DFT results

formula	space group	case	experimental value	method	remark	result
rhombohedral NbRu	R-3m	-	-	PBEsol	-	average DOS within approximately ±0.2 eV of the Fermi level 1.240 states/eV per atom; mean Fermi velocity ⟨v_F⟩ 4.334 10⁵ m/s
rhombohedral Co3Pd	R-3m	(0001) plane strained biaxially by -1.5%	-	PBE	-	average DOS within approximately ±0.2 eV of the Fermi level 1.136 states/eV per atom; mean Fermi velocity ⟨v_F⟩ 2.961 10⁵ m/s; degree of spin polarisation around E_F -70.47 %; maximum site-projected spin moment 1.757 Bohr magnetons; mean in-plane stress (negative in compression) -6.444 GPa
orthorhombic BaO3Ti	-	-	BaO3Ti (P4mm): smallest direct gap 3.05 eV (298 K, optical absorption)	r2SCAN	-	calculated E_g (direct) 2.939 eV
rhombohedral N5Sc4Y	R-3m	-	-	LDA	-	ρ 4.887 g cm⁻³; average nearest-neighbor distance ⟨d_NN⟩ 2.248 Å; lattice parameter a 3.193 Å; unit-cell parameter c 39.12 Å; mean bond length between the Y site and its 6 nearest neighbours 2.340 Å
cubic HfO3Sr	Pm-3m	-	HfO3Sr (Pnma): band gap 6.1 eV (film, spectroscopic ellipsometry)	HSE06@PBE	-	calculated E_g (direct) 5.845 eV
spinel Co2O4Zn	-	-	-	r2SCAN	-	net magnetization 0.00 μ_B/atom
tetragonal MoO6W	P4/nmm	-	-	PBE	doubtful: it includes the strain energy of another functional's geometry	E_f -2.03 eV atom⁻¹
Mg3Cu2O5	R-3m	-	-	PBEsol	-	E_f -1.81 eV atom⁻¹
monoclinic MgMnSe2	Cm	fixed MgMnS2 cell	-	SCAN	-	maximum site-projected spin moment 4.345 Bohr magnetons
GeSiO4	Cmmm	+1.5% uniaxial strain along [100]	-	PBE	without LO-TO splitting	highest Γ-point phonon frequency 835 cm-1
trigonal MgO4Zn3	P3m1	(11-20) plane strained biaxially by +1.2%	-	PET-OMat-S (machine-learned potential)	without LO-TO splitting	highest Γ-point phonon frequency 567 cm-1
K3Sb	P63/mmc	-	volume 42.02 Å³/atom (diffraction)	LDA	-	cell volume per atom 38.8 Å³ per atom
rhombohedral Ge2NbTa	R-3m	-	-	MACE-MPA-0 (machine-learned potential)	-	B_0 145 GPa
orthorhombic Hf2NbO8Ti	Pmmm	(100) plane strained biaxially by -1.2%	-	SevenNet-0 (machine-learned potential)	-	ΔE vs. the undeformed cell 3.221 meV atom⁻¹; mean in-plane stress (negative in compression) -3.598 GPa
R-MnO2	-	-	volume 9.96 Å³/atom (diffraction)	SevenNet-l3i5 (machine-learned potential)	-	cell volume per atom 10.6 Å³ per atom
orthorhombic NbSi4Ti3	Pmmm	-	-	PBE	-	average DOS within approximately ±0.2 eV of the Fermi level 0.560 states/eV per atom
tetragonal Ca2Mn2N	P4/mmm	-	-	CHGNet 0.3.0 (machine-learned potential)	-	cell volume per atom 19.4 Å³ per atom
cubic Al2CoPt	Fm-3m	-	-	r2SCAN	-	net magnetization 0.31 μ_B/atom
CaCu5-type LaNi5	P6/mmm	+1.6% biaxial strain parallel to (0001), zero out-of-plane strain	-	PBE	-	average DOS within approximately ±0.2 eV of the Fermi level 0.999 states/eV per atom; degree of spin polarisation around E_F -31.49 %; maximum site-projected spin moment 0.332 Bohr magnetons
rhombohedral PbSe2Zn	R-3m	at 1 GPa	-	PET-MAD-S 1.6 (machine-learned potential)	-	cell volume per atom 23.3 Å³ per atom
orthorhombic Pt2SiTa	Pmc21	-	-	optB88-vdW	-	average DOS within approximately ±0.2 eV of the Fermi level 0.500 states/eV per atom
O2SiV2	-	2D form	-	BLYP	-	net magnetization 0.61 μ_B/atom
rhombohedral Al2O3	R-3	-	Al2O3 (phase not stated): bulk modulus 252 GPa (300 K, isothermal)	rigid-ion Morse (force field)	-	B_0 237 GPa
CoNi3B2	Fmm2	-3% uniaxial strain along [001]	-	PBE	-	lattice parameter a 4.275 Å; unit-cell parameter b 7.103 Å; unit-cell parameter c 6.832 Å; ρ 8.217 g cm⁻³; average nearest-neighbor distance ⟨d_NN⟩ 2.107 Å; shortest Co nearest-neighbour distance 2.137 Å